| crystal | symmetry | system | functional | remark | result | experiment |
|---|---|---|---|---|---|---|
| SnGeSi6O16 | Fmmm | - | SevenNet-l3i5 (machine-learned potential) | - | bulk modulus 266 GPa | - |
| orthorhombic GePt(100) surface | - | t_film = 11.4 Å | DFT (PBE) | - | workfunction 4.65 eV | - |
| CaF₄Mg | P4/mmm | calcium-site sodium (NaCa), 1 in every 4 substituted | PET-OMat-S (machine-learned potential) | - | energy of substitution 6.38 eV | - |
| zinc-blende FeN | F-43m | (110) surface, 16.2 Å film | DFT (PBEsol) | doubtful | workfunction 5.09 eV | - |
| AuBi₄CuSn₄(100) surface | C2 | t_film = 6.6 Å | DFT (r2SCAN) | doubtful: it includes the strain energy of another functional's geometry | specific surface energy 0.31 J m⁻² | - |
| AlO₄Ta | C2/c | - | revTPSS | doubtful: it includes the strain energy of another functional's geometry | heat of formation -2.88 eV per atom | - |
| Ge₅SiSn₂ | Ima2 | - | GFN1-xTB (tight binding) | - | enthalpy of mixing ΔH_mix from the Amm2 end members Sn₃Ge₅ and Si₃Ge₅ 8.730 meV per atom | - |
| AsIn₆Sb₅ | P3m1 | neutral antimony-on-indium antisite defect (SbIn) (site 6 of 6), 36-atom supercell, elemental reference states | DFT (PBEsol) | - | formation enthalpy 1.39 eV | - |
| alpha-CNb₂ | Pnma | - | RPBE | - | density of electronic states g(E) within roughly 0.4 eV on either side of the Fermi level 0.442 states/eV per atom | - |
| GeLi₄OS₃ | Cmc2₁ | - | vdW-DF | - | heat of formation -1.37 eV per atom | - |
| L12 Ni₃Pt | - | - | MEAM (force field) | - | mixing enthalpy (reference states: Ni and Pt, both in space group Fm3̄m) -112.9 meV per atom | - |
| PbS(101̄0) surface | P6₃mc | t_film = 10.7 Å | DFT-LDA | - | E_vac − E_VBM 5.20 eV | PbS (Fm-3m): ionisation energy = 5 eV (photoemission threshold) |
| Al₂AsGaP₂ | P3m1 | neutral gallium-on-arsenic antisite defect (GaAs), simulation box of 24 atoms | DFT (PBEsol) | - | average outward breathing displacement of the defect's nearest neighbours 0.029 Å; largest displacement of a host atom 0.122 Å | - |
| CIn₂O | P6̄m2 | - | DFT (PBEsol) | - | calculated energy band gap 0.00 eV | - |
| TaNbO5 | Pmc21 | - | revPBE | - | atomic volume 12.8 Å³ per atom | - |
| C₄Ge₄Si₅Sn₃ | P3m1 | neutral germanium monovacancy (VGe) (site 4 of 4), simulation box of 48 atoms | DFT (PBEsol) | - | density of electronic states g(E) within roughly 0.4 eV on either side of the Fermi level 0.125 states/eV per atom | - |
| Be₂GeNbSiY | P3m1 | silicon-site antimony (SbSi), 11.1% Sb doping | DFT (PBE) | - | density of electronic states g(E) within roughly 0.4 eV on either side of the Fermi level 0.260 states/eV per atom | - |
| HfS₂Se₂Ti | - | hafnium-site bismuth (BiHf) in a sheet, 25% Bi doping | DFT (PBE) | - | density of electronic states g(E) within roughly 0.4 eV on either side of the Fermi level 0.175 states/eV per atom | - |
| rocksalt NY(001) surface | Fm3̄m | t_film = 7.4 Å | WC | - | E_vac − E_CBM 2.67 eV | - |
| In₄SSe₃ | P3m1 | neutral indium-on-sulfur antisite defect (InS), simulation box of 32 atoms | PBE+D3(BJ) | doubtful | net μ_spin per cell 0.056 μB; maximum site-projected spin moment 0.008 μB | - |
| zeta-Fe2N-type CW₂ | - | neutral carbon monovacancy (VC), simulation box of 24 atoms | DFT (r2SCAN) | - | density of electronic states g(E) within roughly 0.4 eV on either side of the Fermi level 0.452 states/eV per atom | - |
| PdAuAl4 | R-3m | (11-20) surface, 6.4 Å film | PW91 | - | workfunction 4.54 eV | - |
| C | R3̄ | - | DFT (r2SCAN) | - | atomic volume 5.6 Å³ per atom | C (Fd-3m): volume = 5.67 Å³/atom (323 K, diffraction) |
| Ge₂MgSc(010) surface | Amm2 | t_film = 4.0 Å | DFT (PBE) | doubtful: it includes the strain energy of another functional's geometry | specific surface energy 1.19 J m⁻² | - |
| Cd2Zn3S4Se | Cm | Br substituting for S (site 4 of 4), 1 in 12 | PBE+D4 | - | energy of substitution 1.38 eV | - |
| CaO₄S(110) surface | F4̄3m | t_film = 9.0 Å | DFT (r2SCAN) | - | E_vac − E_VBM 6.97 eV | - |
| fcc Ca | - | - | DFT (PBE) | - | atomic volume 42.2 Å³ per atom | volume = 43.63 Å³/atom (299 K, diffraction) |
| GaAl5N6 | P31m | - | DFT (PBEsol) | - | bulk modulus 200 GPa | - |
| CTa₂ | - | (112̄0)-cut slab, ~8 Å thick, outermost Ta replaced by Zr | DFT (r2SCAN) | - | workfunction 3.07 eV | - |
| alpha-quartz GeO₂ | P3₂21 | - | DFT (PBE) | doubtful: it includes the strain energy of another functional's geometry | heat of formation -1.55 eV per atom | formation enthalpy = -558.35 kJ/mol (hexagonal, 298 K) |
| Sr2ZrTiO6 | P4/mmm | - | MACE-MPA-0 (machine-learned potential) | - | heat of formation -3.31 eV per atom | - |
| InGa4As5 | Cm | neutral As vacancy (site 2 of 5), 30-atom cell, from the pure elements | DFT (PBE) | doubtful | formation enthalpy 3.00 eV | - |